- SrNi3V4O12 (P-1): PBE+U largest spin moment on one atom 1.780 μB
- InGaPAs (P-4m2), +1.5% biaxial strain in the (001) plane, other dimensions held: LDA (remark: without LO-TO splitting) highest zone-center phonon frequency 336 cm⁻¹
- CV2 (P-3m1), +0.75% biaxial strain in the (0001) plane: GGA-PBEsol lowest optical phonon at the zone centre (negative if imaginary) 222.8 cm⁻¹
- RuAl2 (I4/mmm): vdW-DF-C09 volume 13.9 Å³ per atom
- Tl2Mn2O3 (P43212): PBE+U volume 17.5 Å³ per atom
- Sb2GaN3 (Cm): PET-OMat-S (machine-learned potential) volume 17.1 Å³ per atom
- SnGe3 (R3m): GGA-PBEsol density of states within about 0.2 eV of the Fermi level 0.069 states/eV per atom
- ZrO2 (Pca21), -3% biaxial strain in the (001) plane: CHGNet 0.3.0 (machine-learned potential) energy relative to the unstrained cell 21.95 meV/atom, mean in-plane stress, positive in tension -10.44 GPa
- BaTi2HfO6 (R32): GGA-PBEsol net magnetic moment 0.14 μB per atom
- TaZrN2 (P3m1): MACE-MPA-0 (machine-learned potential) (remark: doubtful: it relaxed to a cell whose proportions differ from the given one's by over 8%) elastic constant C44 40.95 GPa, Poisson's ratio (Hill average) 0.414, longitudinal speed of sound in a polycrystal 4.881 km/s, transverse speed of sound in a polycrystal 1.868 km/s, elastic Debye temperature 263.6 K
- NiAl5 (R-3c): LDA density of states within about 0.4 eV of the Fermi level 0.447 states/eV per atom
- Bi2Se2ICl (Pmn21): LDA mean electron effective mass 0.31 electron masses
- ZrTi3O8 (P2): rigid-ion Morse (force field) lowest optical phonon at the zone centre (negative if imaginary) 203.2 cm⁻¹
- Ag5NS4Cl2 (Amm2): MACE-MPA-0 (machine-learned potential) formation energy -0.01 eV per atom
- NbWS4 (Cm), +2.4% uniaxial strain along [001], other dimensions held: vdW-DF-C09 calculated band gap 0.00 eV
- Sn2Hg4Se3Te3 (Cm): GGA-PBEsol density of states within about 0.4 eV of the Fermi level 0.300 states/eV per atom
- CdSn5Se6 (Cmm2), +0.5% uniaxial strain along [010]: LDA density of states within about 0.4 eV of the Fermi level 0.186 states/eV per atom
- BaAl2SnO6 (R32): GGA-PBEsol (remark: doubtful: the gap is so narrow that the bands may be inverted) hole mass (harmonic mean over directions) 1.154 m_e
- Cr3Si (Pm-3n), +2% biaxial strain in the (110) plane: r²SCAN volume 11.5 Å³ per atom [observed: unstrained Cr3Si (Pm-3n): volume 11.81 Å³/atom (diffraction)]
- Li2AgGe (Fm-3m): LDA density of states within about 0.2 eV of the Fermi level 0.274 states/eV per atom, mean Fermi velocity 10.52 10⁵ m/s, shear modulus (Hill average) 28.32 GPa, Young's modulus (Hill average) 74.38 GPa, elastic constant C11 76.33 GPa, elastic constant C12 61.49 GPa
- HfCoSi (F-43m): MACE-MPA-0 (machine-learned potential) longitudinal speed of sound in a polycrystal 5.523 km/s, transverse speed of sound in a polycrystal 2.796 km/s, elastic Debye temperature 371.0 K
- Sr2MnReBi4 (I-4m2): LDA formation energy -0.07 eV per atom
- 1T-TaSe2 (P-3m1), -2.25% biaxial strain in the (0001) plane: r²SCAN+rVV10 volume 21.6 Å³ per atom [observed: unstrained TaSe2 (P63/mmc): volume 21.58 Å³/atom (diffraction)]
- tetragonal Nb5Ge3: r²SCAN volume 16.8 Å³ per atom
- VSnS4 (P3m1), +1% biaxial strain in the (0001) plane: LDA net magnetic moment 0.17 μB per atom
- Ga4AlP3As2 (Cm): GGA-PBEsol hole mass (harmonic mean over directions) 0.201 m_e
- cubic Rb2MnF6, -0.8% biaxial strain in the (111) plane: PET-OMat-S+D3(BJ) (machine-learned potential) volume 17.4 Å³ per atom [observed: unstrained Rb2MnF6 (Fm-3m): volume 16.64 Å³/atom (diffraction)]
- NaEuTl2 (P4/mmm): GGA-PBE formation energy -0.26 eV per atom
- MnBN2 (P-3m1), at 8 GPa: TPSS (remark: doubtful) net magnetic moment 0.17 μB per atom
- MgZnO2 (Pmn21), -0.8% uniaxial strain along [001]: r²SCAN+rVV10 energy relative to the unstrained cell 0.240 meV/atom, uniaxial stress, positive in tension -0.853 GPa
- TiVO4 (P-421m), -1.5% uniaxial strain along [110]: GGA-PBEsol lattice constant a 4.526 Å, lattice constant c 5.808 Å, density 4.545 g/cm³, mean distance to the nearest neighbour 1.876 Å, shortest distance from V to its first shell of neighbours 1.823 Å, longest distance from V to its first shell of neighbours 1.987 Å
- WMoN2 (Cc), -3% biaxial strain in the (001) plane: r²SCAN lattice constant a 5.566 Å, lattice constant b 9.737 Å, lattice constant c 5.787 Å, density 13.04 g/cm³, mean distance to the nearest neighbour 2.143 Å, shortest distance from N to its first shell of neighbours 2.130 Å